bismuth phosphate (BiPO₄) in P2₁/m by GW (G₀W₀@r²SCAN) -> calculated band gap 6.23 eV [observed: optical gap = 4.2 eV (from a Tauc plot for an indirect gap, at an unstated temperature, by diffuse reflectance, on a powder)]
Fe(SeO₃)F in P2₁/c by r²SCAN+U -> elastic shear modulus 36.3 GPa, Young's modulus of elasticity 93.0 GPa, Poisson's ratio 0.28, density 4.32 g cm⁻³, bulk modulus 63.9 GPa, universal anisotropic index 0.79
calcium disilicide (CaSi₂) in P6₃mc by r²SCAN -> mean Ca Bader volume 14.6 Å^3, mean Si Bader volume 25.6 Å^3
TlAlTe₂ in I4/mcm by r²SCAN+rVV10 -> elastic stiffness constant C11 43.0 GPa, elastic stiffness constant C12 19.3 GPa, elastic stiffness constant C13 17.1 GPa, elastic stiffness constant C33 74.0 GPa, elastic stiffness constant C44 19.2 GPa, elastic stiffness constant C66 14.9 GPa
C14 TaV₂ by r²SCAN -> average Ta Bader charge 0.22 e, average V Bader charge -0.11 e
Lu₃Pt₄ in R3̄ by r²SCAN -> plasma frequency 3.20 eV, rms band velocity at the Fermi level 4.79 ×10⁵ m/s, bulk resistivity × electron mean free path 24.8 ×10⁻¹⁶ Ω m², lowest free-carrier plasma energy 3.16 eV, largest principal plasma frequency 3.29 eV, electrical resistivity times electron mean free path (ρ·λ) for transport along the best axis 22.7 ×10⁻¹⁶ Ω m²
Ag₃SF₆ in Cmc2₁ by r²SCAN+rVV10 -> λ_dip (reflectance) 390 nm, reflectance at the local minimum of the reflection spectrum 11 %
CaMg₆Zn₆ in P6/mmm by r²SCAN -> mean Ca Bader volume 15.2 Å^3, mean Mg Bader volume 8.7 Å^3, mean Zn Bader volume 28.6 Å^3
La2MgCoZn in P4/mmm by r²SCAN -> intensity reflection coefficient at 450 nm 50 %, intensity reflection coefficient at 550 nm 53 %, intensity reflection coefficient at 633 nm 58 %, intensity reflection coefficient at 650 nm 60 %
KLiCu₂Cl₄ in I222 by r²SCAN+rVV10 -> B_0 18 GPa
Ba₅Fe₃W₂O₁₅ in C2/m by r²SCAN+U -> enthalpy of formation -2.62 eV atom⁻¹
RbAgZrBr₆ in P3̄1c by r²SCAN+rVV10 -> m_e* (∥ ab) 2.4 m_e, effective electron mass in the c direction 9.4 m_e
LaPd₂GeSb in P4/nmm by r²SCAN -> DOS at the Fermi level (SOC included) 0.38 per eV per atom
Ca₂Ir₃As₄ in Fmmm by r²SCAN -> absorption cross section per unit volume of a small sphere in water from 400 to 700 nm 9.5 μm²/μm³, absorption cross section per unit volume of a small sphere in water from 700 to 1350 nm 3.9 μm²/μm³
Ca₂LaPd₄Ga₂ in C2/m by r²SCAN -> DOS at the Fermi level 0.49 per eV per atom
FeCo₈Ir₂ in C2/m by r²SCAN -> bulk resistivity times mean free path along the axis where the product is largest 12.0 ×10⁻¹⁶ Ω m², spin polarization P of the electric current 21 %
Cs₂KBi₂Cl₉ in P321 by r²SCAN+rVV10 -> m_e* 0.90 m_e
C₂₂H₁₉CuN₃O₅S in P1 by r²SCAN+rVV10 -> saturation magnetization 0.024 T
Bi2ScO6 in P321 by r²SCAN -> average Bi Bader charge 2.45 e, average Sc Bader charge 2.12 e, average O Bader charge -1.17 e
Sr2GaGe in Amm2 by r²SCAN (remark: metallic, and in good metals electrons carry most of the heat) -> Pugh ratio (K/G) 1.28, longitudinal wave speed c_L 4.21 km s⁻¹, transverse wave speed c_T 2.60 km s⁻¹, Debye-averaged speed of sound 2.87 km s⁻¹, Debye temperature (Θ_D) 275 K, lower limit of lattice thermal conductivity 0.54 W/mK
FePt₂ in Cmcm by r²SCAN -> volume per atom 14.4 Å³/atom
ZrPd₆Pt in P4/mmm by r²SCAN -> average Zr Bader charge 1.83 e, average Pd Bader charge -0.25 e, average Pt Bader charge -0.30 e
EuTl₃ in P6₃/mmc by r²SCAN -> mean Eu Bader volume 22.0 Å^3, mean Tl Bader volume 30.9 Å^3
ScPaMoO₆ in P3̄1c by r²SCAN -> μ_Sc 0.04 μ_B, μ_Pa 0.12 μ_B, μ_Mo 0.97 μ_B
Ta₂NbZn in P4/mmm by r²SCAN -> interband imaginary permittivity ε″ at 0.5 eV 45, interband imaginary permittivity ε″ at 0.75 eV 33, interband imaginary permittivity ε″ at 1 eV 35, interband imaginary permittivity ε″ at 1.25 eV 37, interband imaginary permittivity ε″ at 1.5 eV 33, interband imaginary permittivity ε″ at 2 eV 26
Ba₂MgIr in R3m by r²SCAN+rVV10 -> mean Ba Bader volume 46.2 Å^3, mean Mg Bader volume 11.9 Å^3, mean Ir Bader volume 47.0 Å^3
Ca₃Cu₃Zn in C2/m by r²SCAN -> B_0 46 GPa
SrNi₄B in P6/mmm by r²SCAN -> plasma frequency 2.67 eV, rms band velocity at the Fermi level 2.81 ×10⁵ m/s, bulk resistivity × electron mean free path 21.0 ×10⁻¹⁶ Ω m², lowest free-carrier plasma energy 2.56 eV, largest principal plasma frequency 2.87 eV, electrical resistivity times electron mean free path (ρ·λ) for transport along the best axis 18.3 ×10⁻¹⁶ Ω m²
TaHS₂ in R3m by r²SCAN + spin-orbit coupling -> E_g (r2SCAN+SOC) 2.16 eV
LaY6Ni3 in Cmc21 by r²SCAN -> enthalpy of formation -0.18 eV atom⁻¹
C₁₈H₁₇Cl₂NO₅ in P1 by r²SCAN+rVV10 shifted to the HSE06 gap -> long-wavelength index of refraction 1.74, high-frequency dielectric constant ε_∞ 3.04, refractive index at a wavelength of 589 nm 1.79, long-wavelength Δn 0.205, birefringence value (Δn) at λ = 589 nm 0.248, threshold energy for direct absorption of 1 per micrometer 3.49 eV
Ti₃WMo₂B₄ in Amm2 by r²SCAN -> average Ti Bader charge 1.25 e, average W Bader charge 0.37 e, average Mo Bader charge 0.29 e, average B Bader charge -1.18 e